DFT results

crystal  space group  case  observed  functional  remark  result
TiNi2Pt  No. 123  under biaxial strain of +3% in the (001) plane  -  PBEsol  -  average Fermi velocity 1.672 10⁵ m/s; E(ε) − E(0) 21.59 meV per atom; mean in-plane stress σ∥ (positive = tensile) 8.758 GPa
NiAs-type titanium monoantimonide  -  -  -  PBEsol  doubtful  average Fermi velocity 1.934 10⁵ m/s
NiAs-type scandium monotelluride  -  uniaxial ε_[11-20] = -2.4%, ε⊥ = 0  -  MS2  doubtful  average Fermi velocity 3.396 10⁵ m/s
BaIr  No. 63  -  -  HSE06  doubtful  average Fermi velocity 5.556 10⁵ m/s
VPt3  Pm-3m  -  -  LDA (VWN)  doubtful  average Fermi velocity 2.484 10⁵ m/s
PbGa2  I4/mmm  -  -  PBEsol  doubtful  average Fermi velocity 13.03 10⁵ m/s
YbPd2Pt  No. 123  +1.6% (001) biaxial strain, out-of-plane dimension fixed  -  r2SCAN  doubtful  average Fermi velocity 0.675 10⁵ m/s
TiAu  No. 221  lattice parameters set to WAu values  unstrained TiAu (orthorhombic Pmma): ordered moment 0.15 μB (for Ti, neutron diffraction)  LDA  -  average Fermi velocity 2.695 10⁵ m/s; largest local spin magnetic moment μ_spin 0.000 μB
Nb3In  No. 123  -  -  rev-vdW-DF2  doubtful  average Fermi velocity 3.073 10⁵ m/s
cadmium telluride (CdTe)  No. 194  under 4 GPa pressure  -  vdW-DF2  -  average Fermi velocity 2.834 10⁵ m/s
SrPdAs  No. 187  -  -  LDA (VWN)  -  average Fermi velocity 5.575 10⁵ m/s
Sm2ZnSi  P4/mmm  -  -  rVV10+U  -  average Fermi velocity 3.814 10⁵ m/s; spin polarization P close to the Fermi level 18.65 %; largest local spin magnetic moment μ_spin 5.852 μB